Computed values

orthorhombic Zn2Hg3Se2Te3 (Imm2) was studied in DFT (PBEsol), where its volume per atom equals 29.3 Å³/atom.
Within DFT (PBEsol), Sr5Se4Te (I4/m) is found to have a hole conductivity effective mass (directional harmonic mean) of 0.392 m_e.
Within DFT (r2SCAN), monoclinic ZnCd5Te2S2Se2 (Cm) is found to have a hole conductivity effective mass (directional harmonic mean) of 0.303 m_e and a Cd5ZnS4Se2–Cd5ZnTe4Se2 mixing energy (Cm endmembers as reference) of 24.56 meV per atom.
Within rVV10, TlBr2I (C2/m) is found to have a transverse acoustic velocity v_T in polycrystalline form of 0.982 km/s and a θ_D^el of 99.10 K.
Within DFT (r2SCAN), rutile tin dioxide (remark: without LO-TO splitting) is found to have a highest Γ-point phonon frequency of 764 1/cm. In the lab, it shows a highest zone-centre phonon of 781 cm⁻¹ (Raman).
Within MS-PBEl, monoclinic SiGe (C2/c) is found to have a volume per atom of 21.5 Å³/atom.
tetragonal Be3Zn2Te5 (I-4m2) was studied in hybrid DFT (HSE06), where its calculated minimum direct band gap equals 2.679 eV.
La3RuSb (Pm-3m) was studied in hybrid DFT (HSE06), where its bulk modulus B_0 equals 56 GPa.
Within DFT (PBEsol), monoclinic Fe2O5 (C2/m) (remark: not the ground state) is found to have a bulk modulus B_0 of 84 GPa.
Within DFT (r2SCAN), Cs2Sr2PBi (P4mm) (+1.5% biaxial strain in the (100) plane) (remark: without LO-TO splitting) is found to have a highest Γ-point phonon frequency of 180 1/cm.
Within DFT (PBEsol), rhombohedral GaIn4N4Sb (R3m) is found to have a volume per atom of 17.4 Å³/atom.
tetragonal ZnHgMg2Se4 (I-42m) was studied in DFT (LDA), where its C13 equals 52.33 GPa, its C33 equals 63.49 GPa, its C44 equals 19.09 GPa, its ν_VRH equals 0.384, its polycrystalline longitudinal sound velocity equals 3.887 km/s and its transverse acoustic velocity v_T in polycrystalline form equals 1.688 km/s.
Within rVV10, Sr2HfZr2O8 (C2/m) is found to have an electron band mass of 1.60 m_e.
Cu2IrHg (P4/mmm) was studied in DFT (r2SCAN) (remark: without LO-TO splitting), where its highest Γ-point phonon frequency equals 207 1/cm.
Within PET-OMat-S (machine-learned potential), trigonal ZnCd5S6 (P3m1) is found to have a volume per atom of 25.1 Å³/atom.
Within DFT (r2SCAN), sperrylite (platinum diarsenide) (remark: without LO-TO splitting) is found to have a highest Γ-point phonon frequency of 288 1/cm.
rhombohedral B2PSb (R3m) (under uniaxial strain of +1% in the [0001] direction) was studied in DFT (LDA), where its calculated band-gap energy equals 0.25 eV.
Within hybrid DFT (HSE06), ZrTaRu2 (Fm-3m) is found to have a frequency of the lowest Γ-point optical mode (negative values denote imaginary frequencies) of 149.6 1/cm.
rhombohedral germylrubidium (R3m) (using the CsGeH3 cell parameters) was studied in DFT (LDA), where its calculated band-gap energy equals 1.48 eV.
orthorhombic gallium vanadate (Cmcm) was studied in DFT (PBEsol) (remark: doubtful), where its electron band mass equals 2.89 m_e.
Within hybrid DFT (HSE06), Cd3HgSSe2Te (Cm) is found to have a volume per atom of 29.6 Å³/atom.
monoclinic Mg2SrBa3S6 (Cm) was studied in PET-OMat-S (machine-learned potential) (remark: without LO-TO splitting), where its highest Γ-point phonon frequency equals 302 1/cm.
cubic Zn5Sr (F-43m) was studied in mBEEF, where its near-Fermi-level density of states (DOS, window half-width ≈ 0.2 eV) equals 0.348 states/eV per atom.
HfGa2Al (I4/mmm) was studied in DFT (PBEsol), where its frequency of the lowest Γ-point optical mode (negative values denote imaginary frequencies) equals 93.89 1/cm, its phonon contribution to the basal-plane electrical resistivity at room temperature equals 12.10 micro-ohm cm, its c-axis electron-phonon resistivity at room temperature equals 12.38 micro-ohm cm, its electron-phonon mass enhancement parameter λ equals 0.267 and its average distance an electron travels between collisions at room temperature equals 12.96 nm.
Within LDA (VWN), rhombohedral La3N2 (R-3m) (using the Y3N2 cell parameters) is found to have a near-Fermi-level density of states (DOS, window half-width ≈ 0.2 eV) of 0.391 states/eV per atom.
Within hybrid DFT (HSE06), Be2Zn3CdTe6 (P1) is found to have an electron band mass of 0.17 m_e.
Within DFT (PBEsol), tetragonal Ca2KRbSb2 (P4mm) is found to have a frequency of the lowest Γ-point optical mode (negative values denote imaginary frequencies) of 47.53 1/cm, a relative permittivity ε_r (electronic contribution, averaged over directions) of 6.250, an isotropic average of the lattice thermal conductivity tensor at room temperature of 1.004 W/(m K), a κ_lat ⊥ c at room temperature of 1.211 W/(m K), a lattice thermal conductivity parallel to c (300 K) of 0.591 W/(m K) and a mean phonon thermal conductivity κ_ph at room temperature, excluding phonon-isotope scattering of 1.018 W/(m K).
tetragonal PbTi2Zr2Sb (I4mm) was studied in hybrid DFT (HSE06), where its frequency of the lowest Γ-point optical mode (negative values denote imaginary frequencies) equals 80.18 1/cm.
Within MGGAC, tetragonal CuHfSi2 (P4/nmm) ((001)-plane biaxial strain: +2.4%) is found to have a near-Fermi-level density of states (DOS, window half-width ≈ 0.2 eV) of 0.403 states/eV per atom.
Within DFT (LDA), tetragonal Ti5ZrC6 (P4/mmm) (remark: doubtful: it includes the strain energy of another functional's geometry) is found to have a formation energy of -0.88 eV per atom.
Rh2PdAuNi4Ge4 (I4mm) (+0.8% biaxial strain in the (001) plane) was studied in PET-OMAD-S (machine-learned potential), where its energy relative to the unstrained structure equals 1.354 meV per atom and its mean in-plane stress σ_∥ (positive = tensile) equals 2.044 GPa.
tetragonal Cd4Au (I4/mmm) was studied in DFT (r2SCAN) (remark: without LO-TO splitting), where its highest Γ-point phonon frequency equals 144 1/cm.